When Nb2CoCu (Pm, monoclinic) is calculated with PBE, the calculated bandgap is 0.00 eV.

When Fe2Pt2Pd3 (I4/mmm, tetragonal) is calculated with MACE-MPA-0 (machine-learned potential), the VRH shear modulus G is 55.64 GPa, the E_Hill is 150.9 GPa, the elastic modulus C11 is 264.2 GPa, the elastic modulus C12 is 91.06 GPa, the elastic modulus C13 is 165.1 GPa and the elastic modulus C33 is 199.3 GPa.

We ran PBE+D3(BJ) on WTiSSe3 (P3m1, trigonal) and found that its lattice parameter a is 3.314 Å, its unit-cell edge length c is 12.45 Å, its volumetric mass density is 7.024 g/cm³, its average nearest-neighbour interatomic distance is 2.499 Å, its distance from tungsten to the closest atom in its first coordination shell is 2.431 Å and its d_max from W to its first coordination shell is 2.552 Å.

When Hf6CoBi2 (P-62m, hexagonal) (+3% biaxial strain parallel to (0001)) is calculated with PBEsol, the electronic density of states near the Fermi level (within about 0.2 eV) is 0.652 states/eV per atom, the strain energy Es is 21.00 meV/atom and the avg. in-plane stress (+ = tension) is 4.823 GPa.

We ran PBE on HgSiSb2 (R3m, rhombohedral) (P = 1.5 GPa) and found that its electronic density of states near the Fermi level (within about 0.2 eV) is 0.353 states/eV per atom.

We ran Buckingham (force field) on anatase (titanium dioxide) (+0.8% biaxial strain parallel to (100)) and found that its cell volume per atom is 11.5 Å³/atom. Experiment gives unstrained TiO2 (I41/amd) a volume of 11.36 Å³/atom (diffraction).

We ran PET-OMat-S+D3(BJ) (machine-learned potential) on B3Ta3N8 (Pm) (remark: without LO-TO splitting) and found that its maximum zone-center phonon frequency (no LO-TO splitting) is 1335 cm^-1.

We ran PBEsol on HfSnO4 (P21/c) (+3% uniaxial strain along [001], other dimensions held) and found that its strain energy Es is 9.781 meV/atom and its tension-positive uniaxial stress is 8.712 GPa.

When Cs2InAlH6 (Fm-3m, cubic) is calculated with MACE-MPA-0 (machine-learned potential), the E_f is -0.15 eV atom⁻¹.

We ran PBEsol on Mg2SnSiN4 (Aem2, orthorhombic) (remark: doubtful) and found that its harmonic average of the effective mass of holes over crystal directions is 0.902 m_0.

When gallium(II) sulfide (P6_3/mmc, hexagonal) (starting model isostructural with NiAs) is calculated with PBE (remark: doubtful: it includes the strain energy of another functional's geometry), the total-energy difference E − E_P63/mmc is 311.3 meV/atom.

When GaAl3N4 (Pm, monoclinic) is calculated with GW (G₀W₀@PBE), the calculated bandgap is 4.82 eV. Measurements on Al0.75Ga0.25N (alloy, wurtzite, P63mc) find a band gap of 5.25 eV (film, 300 K, deep-UV photoluminescence).

When rock-salt lead selenide (P = 4 GPa) is calculated with r2SCAN+rVV10, the cell volume per atom is 27.2 Å³/atom. As measured, PbSe (Fm-3m) at ambient pressure has a volume of 28.71 Å³/atom (diffraction).

When WMoN2Br2 (P-6m2, hexagonal) is calculated with PBE+D3(BJ), the cell volume per atom is 14.5 Å³/atom.

We ran PBEsol on rutile niobium dioxide (P = 9 GPa) and found that its cell volume per atom is 11.3 Å³/atom. Measurements on NbO2 (I41/a) at ambient pressure find a volume of 11.72 Å³/atom (diffraction).

We ran LDA on Sn2CO (R-3m) and found that its electronic density of states near the Fermi level (within about 0.2 eV) is 0.381 states/eV per atom and its ⟨vF⟩ is 6.180 10⁵ m/s.